PW91 predicts that Ni1 Pd2 Pt1 Si4 [P4mm] (biaxially strained by -1.2% in the (001) plane) (remark: doubtful: the k-mesh, or the interpolation on it, may be too coarse) has a density of states N(E) averaged over approximately E_F ± 0.2 eV of 0.270 states/eV per atom.

PBEsol predicts that Al1 B1 N4 Y2 [Pm] has a lowest Γ-point phonon frequency excluding acoustic modes (imaginary reported as negative) of -617.3 cm-1.

PBEsol gives SiCO4 [Cc] a calculated band gap E_g of 6.70 eV.

PBE gives Al1 C2 Ta3 [P6_3/mmc] a length of lattice vector a of 3.101 Å, a lattice parameter c of 19.28 Å, a ρ_calc of 12.28 g/cm3, an average distance from each atom to its closest neighbor of 2.310 Å, a min. Ta–1NN distance of 2.193 Å and a longest Ta bond length in the first coordination shell of 2.223 Å. When it is measured, a = 3.09, c = 19.16 Å and the density is 12.2 g/cm³ (theoretical density from lattice parameters).

PBE predicts that Hf5CN4 [R-3m] has a density of states N(E) averaged over approximately E_F ± 0.2 eV of 0.285 states/eV per atom.

SevenNet-l3i5 (machine-learned potential) gives Cd1 Cu2 O4 Sn1 [P-3m1] (-3% strain along [1-100], no Poisson relaxation) an elastic strain energy of 5.308 meV/atom and a uniaxial stress (tension positive) of -3.801 GPa.

PBE predicts that O6 Pb1 Sr1 Ti1 Zr1 [Pmm2] (+3% strain along [001], no Poisson relaxation) has a calculated lowest direct band-gap energy E_dir of 2.787 eV.

LDA gives a sheet of S4 Sn1 Zr1 an E_vac − E_CBM of 6.49 eV.

r2SCAN gives spinel Ge3N4 a V/N of 9.9 Å³ per atom.

PBE+U gives Fe1 O4 Rh2 [I4_1/amd] a formation energy from the elements of -1.25 eV per atom.

MACE-MPA-0 (machine-learned potential) predicts that ordered Ta0.375Nb0.625 [Pmmm] has a lowest Γ-point phonon frequency excluding acoustic modes (imaginary reported as negative) of 62.74 cm-1.

LAK gives hexagonal WN [P-6m2] a V/N of 10.5 Å³ per atom. Experimentally, it has a volume of 10.23 Å³/atom (diffraction).